GGA-PBEsol gives Li2TlCl3 (space group P-4m2) a c33 of 38.68 GPa, a c44 of 11.69 GPa, a Poisson's ratio (Hill) of 0.339, an aggregate compressional wave velocity V_P of 3.171 km s⁻¹, a polycrystalline shear wave velocity of 1.565 km s⁻¹ and a Debye temperature Θ_D from the average sound velocity of 185.4 K.

HSE gives In2PAs (space group Pmc21) a theoretical E_gap of 0.94 eV.

HSE12s+SOC gives the (11-20) face of InGa₃N₂As₂ (space group #160) (d_slab = 3.6 Å) a theoretical lowest direct band-gap energy E_dir of 2.379 eV.

PET-OMat-S (machine-learned potential) gives the point defect Ti_Co (q = 0) in TiCoSn (space group #194) (vs. pure elements, 36 atoms/cell) a ΔE_f of 0.66 eV.

HSE predicts that the point defect Bi_Si in Li₂CdSiO₄ (space group #31) (1 out of 4) (remark: doubtful: it includes the strain energy of another functional's geometry) has an energy of substitution of 8.32 eV.

r²SCAN gives a (010)-oriented slab of LiFePb₂O₆ (around 8 Å in thickness, indices relative to the ordered structure's axes, outermost Pb exchanged for Hf) a work function Φ of 5.13 eV.

MACE-MPA-0 (machine-learned potential) predicts that BaSr2Au3Zn6Ga3 (space group Fmm2) has a ΔE_f of -0.43 eV atom⁻¹.

BLYP gives the point defect Ni_Cu (next to 8 Al and 3 Co) in IrCoCu₂Al₆ (space group #156) (25% Ni-doped) a near-Fermi-level density of states (DOS, window half-width ≈ 0.4 eV) of 0.341 states/eV per atom.

rVV10 gives the point defect I_Se (site 2 of 5) in Ti₂Sn₃Se₁₀ (space group #2) (1 out of 20) a unit-cell parameter a of 3.806 Å, a b-axis lattice constant of 9.072 Å, a lattice parameter c of 12.06 Å, an average nearest-neighbor distance at the 3-coordinate dopant site of 3.056 Å and a lattice volume change on a per-atom basis of 3.137 %.

DFT-LDA predicts that the point defect S_O in Ru₄Cu₃O₁₂ (space group #204) (1 out of 24) has a near-Fermi-level density of states (DOS, window half-width ≈ 0.4 eV) of 0.729 states/eV per atom.

r²SCAN gives the point defect V_Mg (q = 0) in Mg₂CoZn₃ (space group #166) (vs. pure elements, 24 atoms/cell) a ΔE_f of 1.83 eV.

Experiment gives CsB2TaO6 (Pmn21) a = 7.548, b = 3.906, c = 9.771 Å (diffraction, on the paper's own axes). HSE predicts that CsB₂TaO₆ (space group #31) has a unit-cell parameter a of 7.591 Å, a b-axis lattice constant of 3.928 Å and a lattice parameter c of 9.837 Å.

GGA-PBEsol gives the point defect Se_Te (q = 0) (site 2 of 4) in In₆GaTe₄Se₃ (space group #8) (42-atom simulation cell) a near-Fermi-level density of states (DOS, window half-width ≈ 0.4 eV) of 0.427 states/eV per atom.

HSE predicts that TiRu₃Al₂ (space group #65) has a near-Fermi-level density of states (DOS, window half-width ≈ 0.2 eV) of 0.427 states/eV per atom.

GAM gives the (11-20) face of GaAl₃N₂P₂ (space group #156) (d_slab = 5.2 Å) (remark: doubtful: it includes the strain energy of another functional's geometry) an E_surf of 0.65 J/m^2.

HSE predicts that CsInVCl₆ (space group #149) (remark: not the ground state) has a theoretical E_gap of 2.69 eV.